Calculated properties

Task: estimate the r2SCAN+D4 result for A15 Nb$_3$Ge.
Answer: length of lattice vector a 5.137 Å
Experimentally, Nb3Ge (Pm-3n) has a = 5.174 Å (β-W, arc-melted, annealed).

Q: What does r2SCAN+D4 give for orthorhombic Mn$_2$SiO$_4$ (space group Pnma, no. 62)?
A: The length of lattice vector a is 10.481 Å, the lattice constant b is 6.235 Å and the unit-cell edge length c is 4.882 Å.
Experimentally, it has a = 10.599, b = 6.253, c = 4.901 Å (neutron powder diffraction, on the paper's own axes).

Task: estimate the PBE result for Heusler Ru$_2$HfSn.
Answer: length of lattice vector a 6.448 Å

Task: estimate the PBEsol result for monoclinic Na$_2$CdGe$_2$S$_6$ (space group Cc, no. 9).
Answer: length of lattice vector a 7.300 Å, lattice constant b 12.649 Å and ∠(a, c) 99.08 °